First-principles data

[PET-OMAD-S (machine-learned potential)] γ-MgH2 [Pbcn], started as Pca21: volume = 10 Å³ per atom [lab value: MgH2 (P42/mnm): volume 10.27 Å³/atom (diffraction)]
[PBE+U] ZnGdBa [Pnma]: volume = 33 Å³ per atom
[DFT (PBE)] Au3KS2 [C2/m], +1.5% uniaxial strain along [001] (remark: doubtful: it relaxed to a cell whose proportions differ from the given one's by over 8%): volume = 28 Å³ per atom
[DFT-LDA] Au2LiNaSe2 [P4mm]: volume = 19 Å³ per atom
[DFT (PBEsol)] Ir3CeB2 [P6/mmm]: volume = 13 Å³ per atom [lab value: volume 13.48 Å³/atom (diffraction)]
[MACE-MPA-0 (machine-learned potential)] GaAlLa2Se6 [P4/mmm]: volume = 24 Å³ per atom
[DFT-LDA] tetragonal perovskite strontium zirconium trioxide: volume = 13 Å³ per atom [lab value: SrZrO3 (Pnma): volume 13.79 Å³/atom (diffraction)]
[PET-OMat-S (machine-learned potential)] Al2AsSb [R3m]: volume = 27 Å³ per atom
[PET-OMat-S (machine-learned potential)] InBPAs [Pmm2]: volume = 19 Å³ per atom
[PET-OMAD-S (machine-learned potential)] YInSb2N4 [Pmm2]: volume = 14 Å³ per atom
[r2SCAN meta-GGA] GaSb3N4 [P-43m]: volume = 17 Å³ per atom
[MACE-MPA-0 (machine-learned potential)] SnZrPb2O6 [P4mm]: volume = 15 Å³ per atom
[PET-OMAD-S (machine-learned potential)] Ti3HfC2N2 [Pmm2], +3% uniaxial strain along [010]: volume = 10 Å³ per atom
[DFT (PBEsol)] Si5CGe4 [R3m], +1% uniaxial strain along [1-100]: volume = 19 Å³ per atom
[DFT (PBE)] HfSiN2O [Cc]: volume = 15 Å³ per atom
[r2SCAN+rVV10] 1T-tantalum disulphide: volume = 19 Å³ per atom [lab value: TaS2 (Fmm2): volume 35.06 Å³/atom (diffraction)]
[PET-OMAD-S (machine-learned potential)] Al2CS [R3m], -1% uniaxial strain along [1-100]: volume = 15 Å³ per atom
[r2SCAN meta-GGA] Zr2PbBaO6 [Cm]: volume = 15 Å³ per atom
[SCAN] cubic scandium(III) nitride: volume = 11 Å³ per atom [lab value: volume 10.94 Å³/atom (diffraction)]
[DFT (PBEsol)] SnK2GeCl6 [P4/mmm], at 4 GPa: volume = 27 Å³ per atom
[DFT (PBEsol)] ilmenite lithium metaniobate: volume = 11 Å³ per atom [lab value: volume 11.26 Å³/atom (diffraction)]
[DFT-LDA] Al3Cd5 [F222]: volume = 19 Å³ per atom
[r2SCAN meta-GGA] SnSiC2 [P63mc]: volume = 13 Å³ per atom
[DFT (PBEsol)] HgSi4 [Fmmm]: volume = 19 Å³ per atom